Formula & Symmetry & System & Functional & Remark & Result & experiment \\
\hline
niningerite (MgS) & - & (001) surface plane, 13.1 Å film & PBEsol & - & ionization potential (IP) 5.55 eV & - \\
monoclinic Al$_5$GaTi$_6$ & C2/m & (001) surface plane, 11.8 Å film & PBEsol & - & electron work function 4.14 eV & - \\
monoclinic Zn$_2$HgCdP$_2$BrCl & Cm & - & LDA & doubtful & m$_h$* (harmonic average over directions) 0.606 m_0 & - \\
tetragonal AlInLi$_2$S$_4$ & I-4 & neutral In on the Al site, 32-atom cell, from the pure elements & MACE-MPA-0+D3(BJ) (machine-learned potential) & - & formation energy 1.47 eV & - \\
monoclinic Mo$_3$Nb$_2$ & C2/m & (100) surface plane, 6.5 Å film & PBE & - & N(E) within ~0.2 eV of E$_F$ 1.206 states/eV per atom & - \\
diamond-cubic Ge & Fd-3m & Sn substituting for Ge, 1 in 32 & PBE & - & cell length a 5.784 Å; average distance from the dopant site to its 4 nearest neighbors 2.633 Å; per-atom volume change ΔV/V$_0$ 1.301 % & - \\
ZnCdAl4O8 & Amm2 & - & PBEsol & - & conduction-band effective mass 0.31 m_0 & - \\
rutile VO$_2$ & - & (001) surface plane, 4.2 Å film & revPBE & - & N(E) within ~0.2 eV of E$_F$ 0.330 states/eV per atom; spin polarization around the Fermi energy 99.14 %; max. atomic spin moment m$_s$ 0.810 Bohr magnetons & - \\
tetragonal Zr$_2$Si & I4/mcm & (101) surface plane, 4.1 Å film & LDA & - & electron work function 3.25 eV & - \\
trigonal W$_3$VTi$_6$Si$_6$ & P312 & - & r2SCAN & - & excess enthalpy over a mechanical mixture of P63/mcm Ti$_3$V$_2$Si$_3$ and P63/mcm Ti$_3$W$_2$Si$_3$ -8.678 meV/atom & - \\
W2GeSiO8 & Pmmm & neutral O vacancy (next to 2 Si), 36-atom cell & PBE & - & N(E) within ~0.4 eV of E$_F$ 0.330 states/eV per atom & - \\
WP & P-6m2 & neutral P-on-W antisite, 36-atom cell, P-rich & SevenNet-0 (machine-learned potential) & - & formation energy 0.21 eV & - \\
monoclinic SnGeSe$_2$ & Cm & - & r2SCAN & - & cell length a 7.576 Å; b-axis length 4.069 Å; c-axis length 7.064 Å; D$_{calc}$ 5.604 g cm⁻³; mean nearest-neighbour distance 2.684 Å; average bond length from Se to its 6 closest atoms 2.980 Å & - \\
B2 RuSc & - & (110) surface plane, 11.3 Å film & PBE & - & E$_{surf}$ 1.81 J/m2 & - \\
rock-salt AgCl & Fm-3m & neutral Ag-site vacancy, 32-atom cell, Ag-rich & LAK & doubtful: it includes the strain energy of another functional's geometry & formation energy 1.04 eV & - \\
rhombohedral C & R-3m & two-dimensional crystal, 1 layer & rVV10 & doubtful & electron work function 4.29 eV & C (graphene, P63/mmc): work function = 4.34 eV (monolayer, film) \\